First-principles data

Formula  Space group  observed  Method  Remark  Result
lanthanum aluminum germanide  P4₂mc, no. 105  LaAlGe (I41md): volume = 23.23 Å³/atom (diffraction)  DFT (r2SCAN)  -  cell volume per atom 24 Å3/atom
KIF₃  P4₂/mmc, no. 131  -  DFT (PBE)  -  mass density 2.31 g/cm3; formation energy with respect to competing phases 38 meV/atom; crystal binding energy relative to isolated atoms 3.02 eV/atom
Ca3SbN  Pm-3m  -  diffusion Monte Carlo on cohesion (with LDA's fixed nodes)  -  diffusion Monte Carlo cohesive energy 3.82 eV/atom
CoCeGe  P4/nmm, no. 129  -  DFT (r2SCAN)  -  calculated band-gap energy 0.0 eV
Al(OH)F2  I41/amd  -  DFT (PBE)  -  mass density 2.23 g/cm3; formation energy with respect to competing phases 3 meV/atom; crystal binding energy relative to isolated atoms 4.92 eV/atom
LiGeIrO₄  Imma, no. 74  -  DFT (r2SCAN)  -  mass density 7.42 g/cm3; formation energy with respect to competing phases 49 meV/atom; crystal binding energy relative to isolated atoms 4.98 eV/atom
AlTi₂C MAX phase  P6₃/mmc, no. 194  density = 4.1 g/cm³ (211 MAX phase)  DFT (r2SCAN)  -  mass density 4.04 g/cm3; formation energy with respect to competing phases -13 meV/atom; crystal binding energy relative to isolated atoms 5.94 eV/atom; total DOS at the Fermi energy 0.31 per eV per atom
CsTlCl3  Fm-3m  -  r²SCAN+rVV10  -  mass density 4.37 g/cm3; formation energy with respect to competing phases 18 meV/atom; crystal binding energy relative to isolated atoms 3.03 eV/atom
rock salt magnesium selenide  Fm-3m, no. 225  MgSe (zinc blende, F-43m): band gap = 4.05 eV (300 K)  hybrid DFT (HSE06)  -  calculated band-gap energy 2.6 eV
O'3-sodium nickel oxide  -  -  r²SCANh  -  energy gap at the r²SCANh level 1.57 eV; r²SCANh direct–fundamental gap difference 0.31 eV
GaMnY  P-62m, no. 189  -  DFT (r2SCAN)  the magnetic order is undecided  total magnetic moment per atom 0.0 μB per atom
Ir₂ErSi  R-3m, no. 166  -  DFT (PBE)  4f moments left out  total magnetic moment per atom 0.0 μB per atom
witherite (barium carbonate)  Pnma, no. 62  -  PBE0  -  total magnetic moment per atom 0.0 μB per atom
lithium aluminium hydride  Cc, no. 9  -  DFT (r2SCAN)  -  shear modulus G 2.4 GPa; Young modulus 6 GPa
full-Heusler InTiNi₂  -  formation enthalpy = -114 kJ/mol, or -0.295 eV per atom (by high-temperature direct reaction calorimetry)  DFT (r2SCAN)  -  heat of formation -0.4 eV/atom
V₂YbKO₇  C2, no. 5  -  DFT (r2SCAN)  -  cell volume per atom 15 Å3/atom